First-principles data

| Crystal | Space group | Theory | Result | experiment |
|---|---|---|---|---|
| orthorhombic Eu₂TiO₅ | - | r2SCAN | volume 14.1 Å³ per atom | volume 14.05 Å³/atom (diffraction) |
| cubic Cs₂LiTmBr₆ | Fm3̄m, cubic | r2SCAN+rVV10 | nearest neighbours (Li–Br) 2.71 Å; nearest neighbours (Tm–Br) 2.73 Å; nearest neighbours (Cs–Br) 3.85 Å | - |
| monoclinic Ca₃Pt₂Si₄ | C2/m, monoclinic | r2SCAN | reflectance (450 nm) 42 %; reflectance (550 nm) 43 %; reflectance (633 nm) 50 %; reflectance (650 nm) 51 % | - |
| tetragonal Ba₂MgPt₃Sn₄ | P4̄m2, tetragonal | r2SCAN | colour CIELAB (L*) 76; colour CIELAB (a*) 0.00; colour CIELAB (b*) 16; colour CIELAB (C*) 16 | - |
| YCu3Zn | I4mm | r2SCAN | states at the Fermi level 0.49 per eV per atom | - |
| rhombohedral Mg₂InNbO₆ | R3, rhombohedral | r2SCAN | field gradient Vzz (In) 7.03 ×10²¹ V/m²; field gradient's asymmetry (In) 0.00; quadrupole coupling size (In) 131 MHz; highest NQR line (In) 21.9 MHz; field gradient Vzz (Nb) 4.24 ×10²¹ V/m²; field gradient's asymmetry (Nb) 0.00 | - |
| tetragonal PaRuPH | P4/nmm, tetragonal | r2SCAN | field gradient Vzz (H) -0.11 ×10²¹ V/m²; field gradient's asymmetry (H) 0.00; quadrupole coupling size (H) 0.0075 MHz; highest NQR line (H) 0.0056 MHz | - |
| orthorhombic Ca₂YAu₃ | Cmmm, orthorhombic | r2SCAN | width of hyperbolic range 0.00 eV; mean interband ε2 from 800 to 2500 nm 24 | - |